Computed values

With r²SCAN, we obtain for HfRh2P2 (P-3m1, #164) a cell length a of 3.846 Å, a cell parameter along the c axis of 6.040 Å, a ρ of 9.576 g cm⁻³, an average nearest-neighbor distance ⟨d_NN⟩ of 2.380 Å and an average distance d_avg from P to the 7 nearest atoms of 2.482 Å. With r²SCAN, we obtain for PdPt2NiGe2 (P3m1, #156) a cell length a of 4.009 Å, a cell parameter along the c axis of 6.500 Å, a ρ of 12.86 g cm⁻³, an average nearest-neighbor distance ⟨d_NN⟩ of 2.453 Å and an average distance d_avg from Ge to the 7 nearest atoms of 2.477 Å. Experimentally, SnO2 (P42/mnm) has a = 4.737, c = 3.186 Å (rutile, low temperature) and a density of 6.99 g/cm³ (cassiterite, pure material). Calculations on rutile SnO2 (P42/mnm, #136) with HSE06 yield a cell length a of 4.760 Å, a cell parameter along the c axis of 3.193 Å, a ρ of 6.920 g cm⁻³, an average nearest-neighbor distance ⟨d_NN⟩ of 2.060 Å and an average distance d_avg from Sn to the 6 nearest atoms of 2.061 Å. With r²SCAN, we obtain for Ti2Nb2C3 (C2/m) a cell length a of 10.20 Å, a lattice parameter b of 3.118 Å, a cell parameter along the c axis of 5.386 Å, a ρ of 6.247 g cm⁻³, an average nearest-neighbor distance ⟨d_NN⟩ of 2.131 Å and a β (conventional cell) of 99.57 deg. Calculations on a sheet of NbSeTe (two layers, turned 180°, Se over Nb) with r²SCAN+D3(BJ) yield a cell length a of 3.574 Å, an average nearest-neighbor distance ⟨d_NN⟩ of 2.665 Å, a thickness d from the bottommost to the topmost atom of 10.24 Å and a distance between the centres of the two layers of 6.764 Å. Calculations on an ultrathin sheet of Te2Se with HSE06+D3 yield a cell length a of 4.037 Å, an average nearest-neighbor distance ⟨d_NN⟩ of 2.862 Å and a thickness d from the bottommost to the topmost atom of 3.411 Å. Experimentally, SnS (Pnma) has a = 3.98, b = 4.33, c = 11.18 Å (orthorhombic layered, on the paper's own axes) and a density of 5.197 g/cm³ (herzenbergite, calculated from X-ray cell). Calculations on orthorhombic SnS (Pnma, #62) with r²SCAN+rVV10 yield a cell length a of 11.19 Å, a lattice parameter b of 3.958 Å, a cell parameter along the c axis of 4.439 Å, a ρ of 5.095 g cm⁻³, an average nearest-neighbor distance ⟨d_NN⟩ of 2.637 Å and an average distance d_avg from Sn to the 3 nearest atoms of 2.643 Å. Calculations on Zr4Mn (I4/m, #87) with r²SCAN yield a cell length a of 7.904 Å, a cell parameter along the c axis of 3.276 Å, a ρ of 6.812 g cm⁻³, an average nearest-neighbor distance ⟨d_NN⟩ of 2.753 Å and an average distance d_avg from Mn to the 8 nearest atoms of 2.753 Å. With r²SCAN, we obtain for Sc4Mn4Si3Ge (Pm, #6) a cell length a of 6.739 Å, a lattice parameter b of 3.864 Å, a cell parameter along the c axis of 7.819 Å, a ρ of 4.539 g cm⁻³, an average nearest-neighbor distance ⟨d_NN⟩ of 2.614 Å and a β (conventional cell) of 90.18 deg. Calculations on NaCuMnTe2 (P3m1, #156) with HSE06 yield a cell length a of 4.436 Å, a cell parameter along the c axis of 7.737 Å, a ρ of 4.996 g cm⁻³, an average nearest-neighbor distance ⟨d_NN⟩ of 2.795 Å and an average distance d_avg from Te to the 4 nearest atoms of 2.743 Å. Experiment gives AlB2 (P6/mmm) a = 3.005, c = 3.253 Å (X-ray powder diffraction) and a density of 3.19 g/cm³ (hexagonal, X-ray). With PBEsol, we obtain for AlB2 (P6/mmm, #191) a cell length a of 2.998 Å, a cell parameter along the c axis of 3.260 Å, a ρ of 3.181 g cm⁻³, an average nearest-neighbor distance ⟨d_NN⟩ of 1.946 Å and an average distance d_avg from Al to the 12 nearest atoms of 2.377 Å. In the lab, Mn2CoAl (F-43m) shows a = 5.798 Å (polycrystal, powder X-ray diffraction). With r²SCAN, we obtain for Mn2CoAl (F-43m, #216) a cell length a of 5.907 Å, a ρ of 6.311 g cm⁻³, an average nearest-neighbor distance ⟨d_NN⟩ of 2.558 Å and an average distance d_avg from Al to the 8 nearest atoms of 2.558 Å. Calculations on Eu2Ir3Pt (R-3m, #166) with PBEsol yield a cell length a of 5.343 Å, a cell parameter along the c axis of 13.18 Å, a ρ of 16.45 g cm⁻³, an average nearest-neighbor distance ⟨d_NN⟩ of 2.827 Å and an average distance d_avg from Eu to the 16 nearest atoms of 3.175 Å. Calculations on an ultrathin sheet of MgSnSi2O6 (two layers, parallel, Sn over Si) with HSE06+D3 yield a cell length a of 4.744 Å, an average nearest-neighbor distance ⟨d_NN⟩ of 1.823 Å, a thickness d from the bottommost to the topmost atom of 10.40 Å and a distance between the centres of the two layers of 6.817 Å. With HSE06+D3, we obtain for TiBr2I2 (Cmmm) a cell length a of 8.602 Å, a lattice parameter b of 10.01 Å, a cell parameter along the c axis of 3.925 Å, a ρ of 4.536 g cm⁻³, an average nearest-neighbor distance ⟨d_NN⟩ of 2.554 Å and a mean nearest-neighbour (NN) separation for bromine of 2.395 Å. Calculations on Lu2SbBi (R-3m) with r²SCAN yield a cell length a of 4.338 Å, a cell parameter along the c axis of 21.28 Å, a ρ of 9.779 g cm⁻³, an average nearest-neighbor distance ⟨d_NN⟩ of 3.057 Å and an average distance d_avg from Bi to the 6 nearest atoms of 3.092 Å. With r²SCAN, we obtain for MoIr2Co (Ama2, #40) a cell length a of 4.333 Å, a lattice parameter b of 9.415 Å, a cell parameter along the c axis of 5.379 Å, a ρ of 16.32 g cm⁻³, an average nearest-neighbor distance ⟨d_NN⟩ of 2.624 Å and an average distance d_avg from Mo to the 12 nearest atoms of 2.690 Å. Calculations on BaPdAgSb2 (P4/nmm, #129) with r²SCAN yield a cell length a of 4.808 Å, a cell parameter along the c axis of 11.12 Å, a ρ of 7.690 g cm⁻³, an average nearest-neighbor distance ⟨d_NN⟩ of 2.926 Å and an average distance d_avg from Sb to the 4 nearest atoms of 2.777 Å. With r²SCAN, we obtain for Fe3AlSi2 (P4/mmm, #123) a cell length a of 2.761 Å, a cell parameter along the c axis of 8.307 Å, a ρ of 6.575 g cm⁻³, an average nearest-neighbor distance ⟨d_NN⟩ of 2.362 Å and an average distance d_avg from Si to the 8 nearest atoms of 2.363 Å. As measured, Ni3Sn (Pm-3m) has a = 3.735 Å (diffraction). Calculations on L12 Ni3Sn (Pm-3m) with r²SCAN yield a cell length a of 3.692 Å, a ρ of 9.731 g cm⁻³, an average nearest-neighbor distance ⟨d_NN⟩ of 2.610 Å and an average distance d_avg from Sn to the 12 nearest atoms of 2.610 Å. With r²SCAN, we obtain for TaW3 (Immm, #71) a cell length a of 3.200 Å, a lattice parameter b of 4.519 Å, a cell parameter along the c axis of 9.065 Å, a ρ of 18.56 g cm⁻³, an average nearest-neighbor distance ⟨d_NN⟩ of 2.754 Å and an average distance d_avg from W to the 8 nearest atoms of 2.767 Å. Calculations on KNaCu2Te2 (P-3m1, #164) with PBEsol yield a cell length a of 4.380 Å, a cell parameter along the c axis of 9.230 Å, a ρ of 4.812 g cm⁻³, an average nearest-neighbor distance ⟨d_NN⟩ of 2.819 Å and an average distance d_avg from Te to the 3 nearest atoms of 2.530 Å. With PBEsol, we obtain for Sc2Mn2CoAl (C2/m, #12) a cell length a of 8.808 Å, a lattice parameter b of 4.693 Å, a cell parameter along the c axis of 4.998 Å, a ρ of 5.567 g cm⁻³, an average nearest-neighbor distance ⟨d_NN⟩ of 2.538 Å and a β (conventional cell) of 124.4 deg. Calculations on Cu2AuGaSe4 (I-42m, #121) with r²SCAN yield a cell length a of 5.669 Å, a cell parameter along the c axis of 11.06 Å, a ρ of 6.631 g cm⁻³, an average nearest-neighbor distance ⟨d_NN⟩ of 2.411 Å and an average distance d_avg from Se to the 4 nearest atoms of 2.437 Å. With HSE06, we obtain for KBaP (F-43m, #216) a cell length a of 7.633 Å, a ρ of 3.097 g cm⁻³, an average nearest-neighbor distance ⟨d_NN⟩ of 3.305 Å and an average distance d_avg from K to the 4 nearest atoms of 3.305 Å. With PBEsol, we obtain for Rh2CoAl3 (Cmmm, #65) a cell length a of 4.150 Å, a lattice parameter b of 12.43 Å, a cell parameter along the c axis of 2.946 Å, a ρ of 7.553 g cm⁻³, an average nearest-neighbor distance ⟨d_NN⟩ of 2.509 Å and an average distance d_avg from Al to the 8 nearest atoms of 2.544 Å. With r²SCAN, we obtain for CaLiGa3 (I-4m2, #119) a cell length a of 4.202 Å, a cell parameter along the c axis of 10.97 Å, a ρ of 4.393 g cm⁻³, an average nearest-neighbor distance ⟨d_NN⟩ of 2.669 Å and an average distance d_avg from Li to the 4 nearest atoms of 2.583 Å. With rev-vdW-DF2, we obtain for LiTlCl4 (C2/m) a cell length a of 13.13 Å, a lattice parameter b of 3.873 Å, a cell parameter along the c axis of 6.387 Å, a ρ of 4.074 g cm⁻³, an average nearest-neighbor distance ⟨d_NN⟩ of 2.525 Å and a β (conventional cell) of 117.6 deg. In the lab, Ag3Sn (Cu3Ti type (oP8), Pmmn) shows a density of 9.93 g/cm³. With r²SCAN, we obtain for Ag3Sn (Imm2, #44) a cell length a of 3.152 Å, a lattice parameter b of 9.450 Å, a cell parameter along the c axis of 5.113 Å, a ρ of 9.646 g cm⁻³, an average nearest-neighbor distance ⟨d_NN⟩ of 2.914 Å and an average distance d_avg from Ag to the 12 nearest atoms of 2.999 Å. Calculations on Mg2SiAl2 (P2/m, #10) with PBEsol (remark: doubtful: the k-mesh, or the interpolation on it, may be too coarse) yield a cell length a of 4.298 Å, a lattice parameter b of 2.964 Å, a cell parameter along the c axis of 7.310 Å and a β (conventional cell) of 106.9 deg. Measurements on BiAlO3 (R3c) find a = 5.375, c = 13.393 Å (trigonal) and a density of 8.201 g/cm³ (perovskite, from unit-cell volume). With HSE06, we obtain for rhombohedral BiAlO3 a cell length a of 5.365 Å, a cell parameter along the c axis of 13.36 Å, a ρ of 8.495 g cm⁻³, an average nearest-neighbor distance ⟨d_NN⟩ of 1.947 Å and an average distance d_avg from Bi to the 6 nearest atoms of 2.407 Å. Calculations on MoTe2F (R-3m, #166) with r²SCAN yield a cell length a of 3.583 Å, a cell parameter along the c axis of 25.03 Å, a ρ of 6.627 g cm⁻³, an average nearest-neighbor distance ⟨d_NN⟩ of 2.466 Å and a mean nearest-neighbour (NN) separation for tellurium of 2.374 Å.